DFT results

orthorhombic BiAcBr in Cmcm by the learned potential PET-MAD, at its own relaxed structure and not DFT's → MLIP-relaxed volume 36.78 Å3/atom, MLIP formation energy (MLIP-relaxed structures) -1.535 eV/atom, ΔE_MLIP vs. competing phases (all phases MLIP-relaxed) 30 meV per atom
rhombohedral PdBO2 in R-3m by the learned potential PET-MAD, at its own relaxed structure and not DFT's → MLIP-relaxed volume 8.33 Å3/atom, MLIP formation energy (MLIP-relaxed structures) -1.028 eV/atom, ΔE_MLIP vs. competing phases (all phases MLIP-relaxed) 721 meV per atom
cubic LiScAl2 in Fm-3m by the learned potential PET-MAD, at its own relaxed structure and not DFT's → MLIP-relaxed volume 17.85 Å3/atom, MLIP formation energy (MLIP-relaxed structures) -0.239 eV/atom, ΔE_MLIP vs. competing phases (all phases MLIP-relaxed) 165 meV per atom
cubic Li2RuGe in F-43m by the learned potential PET-MAD, at its own relaxed structure and not DFT's → MLIP-relaxed volume 12.74 Å3/atom, MLIP formation energy (MLIP-relaxed structures) -0.252 eV/atom, ΔE_MLIP vs. competing phases (all phases MLIP-relaxed) 82 meV per atom
orthorhombic sodium metaborate in Cmc2_1 by the learned potential PET-MAD, at its own relaxed structure and not DFT's → MLIP-relaxed volume 12.70 Å3/atom, MLIP formation energy (MLIP-relaxed structures) -2.402 eV/atom, ΔE_MLIP vs. competing phases (all phases MLIP-relaxed) 42 meV per atom; vs measured: NaBO2 (R-3c): volume = 11.08 Å³/atom (diffraction), formation enthalpy = -977 kJ/mol (298 K)
orthorhombic Ca2OsH7 in Imm2 by the learned potential PET-MAD, at its own relaxed structure and not DFT's → MLIP-relaxed volume 10.27 Å3/atom, MLIP formation energy (MLIP-relaxed structures) -0.530 eV/atom, ΔE_MLIP vs. competing phases (all phases MLIP-relaxed) 109 meV per atom
rhombohedral Ti3OH in R3m by the learned potential PET-MAD, at its own relaxed structure and not DFT's → MLIP-relaxed volume 10.94 Å3/atom, MLIP formation energy (MLIP-relaxed structures) -1.259 eV/atom, ΔE_MLIP vs. competing phases (all phases MLIP-relaxed) 121 meV per atom
tetragonal Li8SrSn in P4mm by the learned potential PET-MAD, at its own relaxed structure and not DFT's → MLIP-relaxed volume 26.25 Å3/atom, MLIP formation energy (MLIP-relaxed structures) -0.067 eV/atom, ΔE_MLIP vs. competing phases (all phases MLIP-relaxed) 156 meV per atom
tetragonal CaInP in P4/nmm by the learned potential PET-MAD, at its own relaxed structure and not DFT's → MLIP-relaxed volume 25.93 Å3/atom, MLIP formation energy (MLIP-relaxed structures) -0.862 eV/atom, ΔE_MLIP vs. competing phases (all phases MLIP-relaxed) 50 meV per atom
rhombohedral Hf4Ti2TlC in R3m by the learned potential PET-MAD, at its own relaxed structure and not DFT's → MLIP-relaxed volume 18.94 Å3/atom, MLIP formation energy (MLIP-relaxed structures) -0.308 eV/atom, ΔE_MLIP vs. competing phases (all phases MLIP-relaxed) 57 meV per atom
hexagonal Cs2Tc3Ge3 in P-6m2 by the learned potential PET-MAD, at its own relaxed structure and not DFT's → MLIP-relaxed volume 27.71 Å3/atom, MLIP formation energy (MLIP-relaxed structures) -0.169 eV/atom, ΔE_MLIP vs. competing phases (all phases MLIP-relaxed) 46 meV per atom
orthorhombic CaGaAlC in Cmcm by the learned potential PET-MAD, at its own relaxed structure and not DFT's → MLIP-relaxed volume 17.87 Å3/atom, MLIP formation energy (MLIP-relaxed structures) -0.248 eV/atom, ΔE_MLIP vs. competing phases (all phases MLIP-relaxed) 189 meV per atom
monoclinic NaAg2Ca3O6 in C2 by the learned potential PET-MAD, at its own relaxed structure and not DFT's → MLIP-relaxed volume 13.40 Å3/atom, MLIP formation energy (MLIP-relaxed structures) -1.875 eV/atom, ΔE_MLIP vs. competing phases (all phases MLIP-relaxed) 54 meV per atom
tetragonal Rb2CdIn4As in P4mm by the learned potential PET-MAD, at its own relaxed structure and not DFT's → MLIP-relaxed volume 31.00 Å3/atom, MLIP formation energy (MLIP-relaxed structures) -0.324 eV/atom, ΔE_MLIP vs. competing phases (all phases MLIP-relaxed) 38 meV per atom
Ca3RuIr2Sn3 in P-62m by the learned potential PET-MAD, at its own relaxed structure and not DFT's → MLIP-relaxed volume 21.43 Å3/atom, MLIP formation energy (MLIP-relaxed structures) -0.525 eV/atom, ΔE_MLIP vs. competing phases (all phases MLIP-relaxed) 88 meV per atom
trigonal YZr2As3 in P-3m1 by the learned potential PET-MAD, at its own relaxed structure and not DFT's → MLIP-relaxed volume 21.66 Å3/atom, MLIP formation energy (MLIP-relaxed structures) -1.470 eV/atom, ΔE_MLIP vs. competing phases (all phases MLIP-relaxed) 30 meV per atom
tetragonal LaAu3Sn4 in P4/mmm by the learned potential PET-MAD, at its own relaxed structure and not DFT's → MLIP-relaxed volume 24.69 Å3/atom, MLIP formation energy (MLIP-relaxed structures) -0.347 eV/atom, ΔE_MLIP vs. competing phases (all phases MLIP-relaxed) 84 meV per atom
hexagonal LaAu2Cd3 in P6/mmm by the learned potential PET-MAD, at its own relaxed structure and not DFT's → MLIP-relaxed volume 22.35 Å3/atom, MLIP formation energy (MLIP-relaxed structures) -0.471 eV/atom, ΔE_MLIP vs. competing phases (all phases MLIP-relaxed) 27 meV per atom
orthorhombic ThAu2N in Cmcm by the learned potential PET-MAD, at its own relaxed structure and not DFT's → MLIP-relaxed volume 20.14 Å3/atom, MLIP formation energy (MLIP-relaxed structures) -1.045 eV/atom, ΔE_MLIP vs. competing phases (all phases MLIP-relaxed) 14 meV per atom
NaLaCdO3 in Imm2 by the learned potential PET-MAD, at its own relaxed structure and not DFT's → MLIP-relaxed volume 14.55 Å3/atom, MLIP formation energy (MLIP-relaxed structures) -2.332 eV/atom, ΔE_MLIP vs. competing phases (all phases MLIP-relaxed) 37 meV per atom
KPdH4 in C2/c by the learned potential PET-MAD, at its own relaxed structure and not DFT's → MLIP-relaxed volume 13.80 Å3/atom, MLIP formation energy (MLIP-relaxed structures) -0.169 eV/atom, ΔE_MLIP vs. competing phases (all phases MLIP-relaxed) 67 meV per atom
CsAsSe2 in C2/m by the learned potential PET-MAD, at its own relaxed structure and not DFT's → MLIP-relaxed volume 43.04 Å3/atom, MLIP formation energy (MLIP-relaxed structures) -0.690 eV/atom, ΔE_MLIP vs. competing phases (all phases MLIP-relaxed) 71 meV per atom; vs measured: CsAsSe2 (Pbca): volume = 34.04 Å³/atom (diffraction)
rhombohedral Pd5HgAl4 in R-3m by the learned potential PET-MAD, at its own relaxed structure and not DFT's → MLIP-relaxed volume 15.01 Å3/atom, MLIP formation energy (MLIP-relaxed structures) -0.745 eV/atom, ΔE_MLIP vs. competing phases (all phases MLIP-relaxed) 64 meV per atom
hexagonal Th2PaN3H3 in P-62m by the learned potential PET-MAD, at its own relaxed structure and not DFT's → MLIP-relaxed volume 12.13 Å3/atom, MLIP formation energy (MLIP-relaxed structures) -1.392 eV/atom, ΔE_MLIP vs. competing phases (all phases MLIP-relaxed) 82 meV per atom